When the Hf<sub>4</sub>C<sub>3</sub>(0001) surface in R-3m is calculated with r²SCAN, the E<sub>surf</sub> is 1.9 J m-2.
We ran r2SCAN+U on CrW<sub>12</sub>Mo<sub>11</sub>O<sub>48</sub> in Cmmm and found that its heat of formation is -2.1 eV atom⁻¹.
When Ba<sub>7</sub>MnRu<sub>16</sub>O<sub>48</sub> in P31m is calculated with r²SCAN, the heat of formation is -1.6 eV atom⁻¹.
We ran HSE06 on BaLaGa<sub>3</sub>O<sub>7</sub> in Cmm2 and found that its calculated band-gap energy is 5.1 eV.
We ran r²SCAN on Mn<sub>3</sub>Zn<sub>5</sub> in Cmmm and found that its G is 43 GPa and its elastic modulus is 111 GPa.
When the α-SrSiO<sub>3</sub>(10-1) surface (against: Si) is calculated with r²SCAN, the semilocal ionisation potential IP = E<sub>vac</sub> − E<sub>V</sub> is 7.20 eV and the electron affinity E<sub>ea</sub> calculated with a semilocal XC functional is 1.87 eV.
When Tl3GeTe3 in P-1 is calculated with HSE06, the calculated min. direct gap is 1.05 eV.
When H at an interstitial site in TaW<sub>3</sub> in Immm is calculated with r²SCAN, the E<sub>bind</sub> (single H interstitial) is -0.33 eV, the effective volume of one added hydrogen atom is 3.0 Å3 and the total magnetic moment of the cell with one extra H atom relative to the pristine cell is 0.00 μ_B.
We ran r2SCAN+rVV10 on NiOsSb<sub>6</sub> in C2/m and found that its mass density is 8.32 g/cc, its E<sub>compound</sub> − E<sub>competing</sub> phases is -24 meV per atom, its atomization energy per atom is 3.91 eV atom⁻¹ and its electronic DOS g(E<sub>F</sub>) is 0.01 per eV per atom.
We ran r²SCAN on Mg<sub>2</sub>Rh<sub>3</sub>P<sub>3</sub> in Immm and found that its magnetization M is 0.0 μB/atom.
We ran r2SCAN+rVV10 on a neutral Te vacancy defect in DySbTe<sub>3</sub> in R3m (at the Te-rich extreme) and found that its defect formation enthalpy ΔH<sub>f</sub> is 2.1 eV.
When the YAu<sub>4</sub>Zn<sub>6</sub>(20-21) surface in P-6m2 is calculated with r²SCAN, the E<sub>surf</sub> is 0.9 J m-2.
We ran r²SCAN on Mg<sub>4</sub>Rh<sub>5</sub>In in R-3m (elements: metals) and found that its E<sub>form</sub> of the lowest-energy stoichiometric antisite pair is -0.06 eV.
We ran HSE06, as a correction to r2SCAN+rVV10 on the Sb<sub>2</sub>S<sub>6</sub>O<sub>21</sub>(001) surface in P-1 and found that its IP (HSE06) is 9.96 eV and its EA (HSE06, most stable surface) is 3.87 eV.
We ran r2SCAN+U ΔSCF, scaled to measurement on CaBPO5 in P3121 and found that its predicted lowest Ce³⁺ 4f → 5d excitation energy is 4.30 eV.
When a Ni-for-Ga substitution in AgGaTeS in Cc is calculated with the study of a defect (r2SCAN+rVV10, against HSE06's band edges), the defect formation energy (DFE) with E<sub>F</sub> at the center of the band gap, under defect-favoring growth conditions is 0.79 eV.
When 4H-Ag in P6<sub>3</sub>/mmc is calculated with r2SCAN+rVV10, the mass density is 10.57 g/cc, the E<sub>compound</sub> − E<sub>competing</sub> phases is 3 meV per atom, the atomization energy per atom is 3.17 eV atom⁻¹ and the electronic DOS g(E<sub>F</sub>) is 0.26 per eV per atom. Experimentally, Ag (Fm-3m) has a density of 10.5 g/cm³ (pure) and a cohesive energy of 68 kcal/mol (at 0 K).
We ran r2SCAN+rVV10 on MgAlON in R3m and found that its mass density is 3.06 g/cc, its E<sub>compound</sub> − E<sub>competing</sub> phases is 122 meV per atom and its atomization energy per atom is 5.54 eV atom⁻¹.
When the NaAgGeO<sub>3</sub>(120) surface in P2<sub>1</sub>2<sub>1</sub>2<sub>1</sub> is calculated with r²SCAN, the ionisation energy is 5.8 eV.
When CuNb3O8 in P21/c is calculated with r2SCAN+rVV10, the calculated band-gap energy is 0.8 eV. Experimentally, it has a band gap of 1.27 eV (powder, optical absorption edge).
When the TiNbC(10-12) surface in P3m1 is calculated with r²SCAN, the E<sub>surf</sub> is 2.2 J m-2.
When CaZrGeO<sub>5</sub> in P-1 is calculated with PBE0, the calculated min. direct gap is 6.44 eV, the mass density is 4.42 g/cc and the E<sub>compound</sub> − E<sub>competing</sub> phases is 4 meV per atom.
We ran the study of a defect (r2SCAN, against HSE06's band edges) on F at an interstitial site in monteponite (CdO) and found that its defect formation energy (DFE) with E<sub>F</sub> at the center of the band gap, under defect-favoring growth conditions is 1.89 eV and its interstitial E<sub>f</sub> at E<sub>F</sub> = E<sub>g</sub>/2 (elemental chemical potential) is -1.15 eV.
We ran r2SCANh on Sr<sub>2</sub>VN<sub>3</sub> in C2/c and found that its calculated min. direct gap is 2.52 eV, its calculated band gap with SOC is 2.52 eV, its mass density is 4.65 g/cc and its E<sub>compound</sub> − E<sub>competing</sub> phases is -206 meV per atom.
We ran r²SCAN on NbFeGe in P-62m and found that its V/N is 15 Å³ per atom.
When the Hf<sub>2</sub>PbB(10-10) surface in P6<sub>3</sub>/mmc is calculated with r²SCAN, the E<sub>surf</sub> is 1.8 J m-2.
When Bi24AuSb7S48 in P1 is calculated with HSE06, the calculated band-gap energy is 1.2 eV.
We ran r2SCAN+rVV10 on Y<sub>4</sub>CI<sub>5</sub> in C2/m and found that its heat of formation is -1.3 eV atom⁻¹.
We ran HSE06 on AgMg<sub>2</sub>InS<sub>4</sub> in Pmn2<sub>1</sub> and found that its calculated band-gap energy is 2.9 eV.
We ran r2SCAN, with faces that a learned potential relaxed and DFT didn't on TiVC in Pnma and found that its formation energy of a 5 nm nanoparticle from MLIP-relaxed slabs (no DFT relaxation) is -0.337 eV atom⁻¹.
We ran QSGW on scheelite-type BaWO<sub>4</sub> and found that its lowest direct quasiparticle bandgap at the QSGW level is 8.59 eV.
We ran r2SCAN+rVV10 on C<sub>6</sub>O<sub>3</sub>N<sub>6</sub> in P6<sub>3</sub>/m and found that its self-trapping energy E<sub>ST</sub> of a hole is 0.61 eV and its hole polaron level depth (ε<sub>pol</sub> − E<sub>VBM</sub>) is 1.35 eV.